Computed values

optB88-vdW gives Sn2Pd (space group I4/mmm) (on the lattice of Bi2Pd) an electronic density of states near the Fermi level (within about 0.2 eV) of 0.544 states/eV per atom and a mean Fermi velocity ⟨v_F⟩ of 7.275 10⁵ m/s.

PET-MAD-S 1.6 (machine-learned potential) gives IrNi₃Si₈ (space group R3̄m) (under biaxial strain of +2.4% in the (0001) plane) an E_strained − E_unstrained of 10.24 meV/atom and a mean in-plane stress (negative in compression) of 5.076 GPa.

DFT (PBE) predicts that InGa3Sb4 (space group Pm) (remark: doubtful) has a Hill-averaged shear modulus G_H of 24.07 GPa, a modulus of elasticity (Hill average) of 60.66 GPa, a ν (Hill average) of 0.260, a calculated Vickers hardness (empirical relation) of 3.635 GPa, a longitudinal sound velocity v_l (polycrystalline) of 3.731 km s⁻¹ and a transverse wave speed c_T in a polycrystalline solid of 2.125 km s⁻¹.

DFT (PBE) predicts that alpha-aluminium trifluoride has an atomic volume of 11.6 Å³/atom. When it is measured, the volume is 10.90 Å³/atom (diffraction).

DFT (PBEsol) gives SnC₂O₆ (space group C2) (sheared by +1.5% between the [001] and [010] axes) a mean NN distance of 1.446 Å, a minimum first-shell coordination distance d_min of O of 1.362 Å and a largest O–ligand distance in the first coordination shell of 1.436 Å.

DFT (PBE) predicts that CdZnNbVO₇ (space group P1) (under biaxial strain of -2% in the (001) plane) has an average electron effective mass of 1.95 mₑ.

DFT (PBEsol) predicts that tetragonal lithium indate (under biaxial strain of +3.6% in the (100) plane, other dimensions fixed) has a total (electronic + ionic) dielectric constant of 32.7.

PET-OMAD-S (machine-learned potential) gives AlB₁₂C₂ (space group R3̄m) an elastic stiffness coefficient c44 of 137.9 GPa, a ν (Hill average) of 0.150, a longitudinal sound velocity v_l (polycrystalline) of 12.81 km s⁻¹, a transverse wave speed c_T in a polycrystalline solid of 8.216 km s⁻¹ and a Debye characteristic temperature from elastic data of 1362 K.

PBEsol+D3(BJ) predicts that CsNSe (space group Amm2) has a formation enthalpy of 0.14 eV atom⁻¹.

TPSS gives MgMnS₂ (space group P4̄m2) (remark: doubtful: it includes the strain energy of another functional's geometry) a formation enthalpy of -1.07 eV atom⁻¹.

PET-MAD-S 1.6 (machine-learned potential) gives NaAgF₂ (space group P3m1) an atomic volume of 13.4 Å³/atom.

DFT-LDA predicts that VSnS₄ (space group C2/m) (uniaxial strain ε = +2.4% along [001]) has an atomic volume of 18.7 Å³/atom.

DFT-LDA gives chalcopyrite MgSiN2 (space group I-42d) a relative energy vs. the Pna21 polymorph of 28.45 meV/atom.

RPBE predicts that Hf4Zr2C3N3 (space group Cm) (-2.4% biaxial strain in the (010) plane) has an electronic density of states near the Fermi level (within about 0.4 eV) of 0.224 states/eV per atom.

PW91 predicts that ordered Mg₀.₇₅Zn₀.₂₅O (space group Cmmm) (remark: doubtful: it includes the strain energy of another functional's geometry) has a relative energy vs. the P4/mmm polymorph of -1.24 meV/atom.

PET-MAD-S 1.6 (machine-learned potential) gives HgSiN₂ (space group P3m1) (under 2.5 GPa pressure) an atomic volume of 12.1 Å³/atom.